Simulation summary

Within HSE06, Ba3WN4 (Pbca, No. 61) is found to have a theoretical band-gap energy of 2.92 eV.
Within HSE06, LiCuIn2Se4 (I-4, No. 82) is found to have a theoretical band-gap energy of 1.57 eV. When LiCuIn2Se4 (alloy, I-42d) is measured, the band gap is 1.5 eV.
Within r²SCAN, Li3AgTe2 (Cmcm, No. 63) is found to have a theoretical band-gap energy of 2.14 eV.
ilmenite-type ZnTiO3 (R-3, No. 148) was studied in HSE06, where its theoretical band-gap energy equals 4.77 eV. In experiments on it, the band gap is 3.1 eV.
Within r²SCAN, CaLa2Se4 (I-42d, No. 122) is found to have a theoretical band-gap energy of 2.22 eV.
Within HSE06, BaCu2O2 (I4_1/amd, No. 141) is found to have a theoretical band-gap energy of 2.58 eV.
BaSrScAlPo5 (Cmc21) was studied in r2SCAN+rVV10, where its theoretical band-gap energy equals 1.00 eV.
LiSbO3 (C2/m, No. 12) was studied in HSE06, where its theoretical band-gap energy equals 4.70 eV.
Within DD-r2SCANH with spin-orbit coupling, spinel CdGa2O4 (Fd-3m, No. 227) is found to have a theoretical band-gap energy of 4.42 eV. In experiments on it, the band gap is 3.5 eV (powder, diffuse reflectance).
HfNi2Si2 (I4/mmm, No. 139) was studied in r²SCAN, where its theoretical band-gap energy equals 0.00 eV.
MgHgO2 (R-3m) was studied in DD-r2SCANH with spin-orbit coupling, where its theoretical band-gap energy equals 3.72 eV.
SmPdAu2 (Pmn2_1, No. 31) was studied in r²SCAN (remark: 4f levels left out), where its theoretical band-gap energy equals 0.00 eV.
Within r²SCAN, Gd3Pt (Pnma, No. 62) is found to have a theoretical band-gap energy of 0.00 eV.
KSnCl3 (Cmc2_1, No. 36) was studied in r²SCAN, where its theoretical band-gap energy equals 3.30 eV.
Within DD-r2SCANH with spin-orbit coupling, TlPb2Cl4F3 (C2/m) is found to have a theoretical band-gap energy of 4.74 eV.
Nd2O2Se (I4/mmm, No. 139) was studied in HSE06 (remark: 4f levels left out), where its theoretical band-gap energy equals 3.18 eV.